CoPd (space group Pmmn), (100) face, 9.2 Å film by GGA-PBEsol => workfunction 4.52 eV
ZrTiSi2 (space group Pmn21), (100) surface, 7.5 Å film by GGA-PBE => average nearest-neighbor distance 2.505 Å, slab thickness d between the centres of the outermost atoms 5.752 Å, closest atom–atom distance 2.386 Å
SC16 GaAs (space group Pa-3), (001) surface, 10.6 Å film by r²SCAN => average nearest-neighbor distance 2.399 Å, slab thickness d between the centres of the outermost atoms 8.967 Å, closest atom–atom distance 2.371 Å
LaLuRh₆B₄ (space group P6/mmm) by r²SCAN => volume 13.3 Å³/atom
D019 Ti3Sn (space group P63/mmc), neutral Sn-on-Ti antisite, 24-atom cell, Sn-rich by PET-MAD-S 1.6 (machine-learned potential) => energy of formation 0.08 eV
MgZnSn₂O₆ (space group R3) by GGA-PBEsol => reciprocal of the direction-averaged inverse hole effective mass 2.050 m_0, Hill-averaged shear modulus GH 65.81 GPa, isotropic Young's modulus in the Voigt–Reuss–Hill (VRH) scheme 173.1 GPa, max. Γ phonon freq. (computed cell) 613.0 cm⁻¹, enthalpy of mixing ΔH_mix from the R3̄ end members ZnSnO₃ and MgSnO₃ -2.437 meV/atom
Sc₂FeCoO₆ (space group R3) by GGA-PBEsol => CBM effective mass 5.14 m_0
Nb₂Si₃C₅ (space group Imm2) by vdW-DF-cx => calculated band gap 0.00 eV
PbSiGe₂ (space group Pmn2₁), (100) face, 4.2 Å film by GGA-PBE => specific surface energy 0.35 J/m²
GdSb (space group Fm-3m), (001) surface, 12.2 Å film by DFT-LDA => workfunction 4.34 eV
PdSe2 (space group Pa-3), (001) surface, 9.5 Å film by GGA-PBEsol => workfunction 4.80 eV; vs experiment: PdSe2 (puckered pentagonal layered, Pbca): work function = 4.88 eV (film, 20 layers, Kelvin probe force microscopy)
CuPt-type GaAs₀.₅Sb₀.₅, (112̄0) face, 6.4 Å film by GGA-PBE => ionization energy 4.78 eV
In2GaAlSb4 (space group Pmm2), neutral Sb vacancy (next to 2 Al and 2 In), 32-atom cell, from the pure elements by GGA-PBE => energy of formation 2.58 eV
CuZnO₂, (110) slab, about 8 Å thick ({110} on the underlying tetragonal axes), with Ge for the outermost Cu by GGA-PBEsol => ionization energy 5.21 eV
In₆Al (space group C2/m), (100) face, 5.8 Å film by GGA-PBE => electronic DOS in a window of about ±0.2 eV centered on the Fermi energy 0.526 states/eV per atom
TaW (space group Imma), (010) face, 9.1 Å film by DFT-LDA => workfunction 4.95 eV